{"compound": "TaVN", "space_group": "P3m1", "method": "LDA", "theoretical band gap [eV]": 0.00}
{"compound": "AgAuSe", "space_group": "Cmme", "method": "GGA-PBE", "mean electron effective mass [m_e]": 0.48}
{"compound": "TaCo₂", "space_group": "Fd3̄m", "method": "SevenNet-0 (machine-learned potential)", "lowest optical phonon at the zone centre (negative if imaginary) [cm⁻¹]": 57.11}
{"compound": "HfZr₃N₄", "space_group": "C2/m", "system": "under uniaxial strain of -1.2% in the [100] direction", "method": "vdW-DF-cx", "density of states within about 0.4 eV of the Fermi level [states/eV per atom]": 0.301}
{"compound": "MgGeN₂", "space_group": "P3m1", "system": "-0.75% (0001) biaxial strain", "method": "MACE-MPA-0+D3(BJ) (machine-learned potential)", "remark": "without LO-TO splitting", "highest zone-center phonon frequency [cm-1]": 812}
{"compound": "Ti₂NbC₂N", "space_group": "I4mm", "method": "PET-OMAD-S (machine-learned potential)", "volume [Å³/atom]": 10.1}
{"compound": "TaNbS₅", "space_group": "Amm2", "method": "RPBE+SOC", "density of states within about 0.2 eV of the Fermi level [states/eV per atom]": 0.559}
{"compound": "WMoSe₂Te₂", "space_group": "P3m1", "system": "+0.75% (0001) biaxial strain", "method": "PET-MAD-S 1.6+D3(BJ) (machine-learned potential)", "volume [Å³/atom]": 23.1}
{"compound": "Mg3Ir", "space_group": "P63/mmc", "method": "LDA", "density of states within about 0.2 eV of the Fermi level [states/eV per atom]": 0.356}
{"compound": "zinc-blende BP", "space_group": "F-43m", "system": "-2% uniaxial strain along [110]", "method": "GFN1-xTB (tight binding)", "volume [Å³/atom]": 11.8, "observed": "unstrained BP (F-43m): volume 11.77 Å³/atom (diffraction)"}
{"compound": "Zr₄S₂Se₃Te₃", "space_group": "P3m1", "method": "r²SCAN+rVV10+SOC", "remark": "doubtful: it includes the strain energy of another functional's geometry", "formation energy [eV/atom]": -1.28}
{"compound": "AlN", "system": "at the lattice parameters of GaN", "method": "PBE0@PBE", "theoretical band gap [eV]": 5.46, "observed": "unstrained AlN (wurtzite, P63mc): band gap 6.23 eV"}
{"compound": "WC-type TaAs", "system": "-3% (0001) biaxial strain", "method": "GGA-PBE", "lattice constant a [Å]": 3.314, "lattice constant c [Å]": 3.574, "density [g/cm³]": 12.50, "mean distance to the nearest neighbour [Å]": 2.618, "shortest distance from Ta to its first shell of neighbours [Å]": 2.618, "longest distance from Ta to its first shell of neighbours [Å]": 2.618}
{"compound": "Ba₂LaCu₂TlO₇", "space_group": "Pmm2", "system": "under uniaxial strain of -0.5% in the [001] direction", "method": "r²SCAN", "remark": "doubtful", "density of states within about 0.4 eV of the Fermi level [states/eV per atom]": 0.131}
{"compound": "CuAlTe₂", "system": "isolated sheet", "method": "PW91", "ionization energy [eV]": 4.55}
{"compound": "ScN", "space_group": "P6₃mc", "system": "at the lattice parameters of InN", "method": "GGA-PBEsol", "mean distance to the nearest neighbour [Å]": 2.142, "mean distance from the Sc site to its 4 nearest neighbours [Å]": 2.155}
{"compound": "tetragonal Mn₂Sb", "system": "under uniaxial strain of +3% in the [001] direction", "method": "GGA-PBEsol", "theoretical band gap [eV]": 0.00}
{"compound": "MoReS₄", "space_group": "Cm", "method": "r²SCAN+D3(BJ)", "density [g/cm³]": 6.406, "mean distance to the nearest neighbour [Å]": 2.381, "lattice constant a [Å]": 12.37, "lattice constant b [Å]": 3.151, "lattice constant c [Å]": 5.522, "β of the conventional cell [°]": 98.62}
{"compound": "Hg₃SSeTe", "space_group": "Imm2", "system": "at the lattice parameters of Pb₃SSeTe", "method": "revPBE", "theoretical band gap [eV]": 0.00}
{"compound": "WMoTe₄", "system": "isolated sheet", "method": "r²SCAN", "work function [eV]": 4.54}
{"compound": "Cs₆Mn₂O₅", "space_group": "P4₂/mnm", "method": "r²SCAN", "net magnetic moment [μB/atom]": 0.00}
{"compound": "elpasolite Cs₂LiLaCl₆", "system": "under +2.25% shear between [001] and [110]", "method": "LDA", "mean electronic relative permittivity": 3.058, "long-wavelength refractive index (mean over directions)": 1.749}
{"compound": "GaAlBN₃", "space_group": "Cm", "method": "rev-vdW-DF2", "theoretical band gap [eV]": 2.26}
{"compound": "zinc-blende SiC", "method": "LDA", "volume [Å³/atom]": 10.1, "observed": "volume 10.35 Å³/atom (diffraction)"}
{"compound": "tetragonal SrSi₂", "method": "GGA-PBEsol", "volume [Å³/atom]": 22.1, "observed": "volume 22.63 Å³/atom (diffraction)"}
{"compound": "LaLuAl₂O₆", "space_group": "I4̄2m", "method": "r²SCAN", "theoretical band gap [eV]": 4.35}
{"compound": "Ba₂PbHfO₆", "space_group": "P4/mmm", "method": "PBE+U", "remark": "doubtful", "hole mass (harmonic mean over directions) [m_e]": 1.242}
{"compound": "ε-Hf₃N₂", "method": "LAK", "density of states within about 0.2 eV of the Fermi level [states/eV per atom]": 0.238}
{"compound": "Ga₅Al₃N₈", "space_group": "P3m1", "method": "r²SCAN+SOC", "volume [Å³/atom]": 11.0}
{"compound": "In₅ScN₆", "space_group": "P31m", "method": "r²SCAN+D3(BJ)-ATM", "remark": "doubtful", "mean electronic relative permittivity": 6.939, "long-wavelength refractive index (mean over directions)": 2.634}
{"compound": "ScIn₂GaN₄", "space_group": "P3m1", "method": "GGA-PBE", "lattice constant a [Å]": 3.477, "lattice constant c [Å]": 11.20, "density [g/cm³]": 5.671, "mean distance to the nearest neighbour [Å]": 2.076, "shortest distance from Ga to its first shell of neighbours [Å]": 1.955, "longest distance from Ga to its first shell of neighbours [Å]": 2.085}
{"compound": "MnGeO₃ ilmenite", "system": "+0.8% (0001) biaxial strain", "method": "PET-OMat-S (machine-learned potential)", "energy relative to the unstrained cell [meV/atom]": 1.599, "mean in-plane stress, positive in tension [GPa]": 2.900}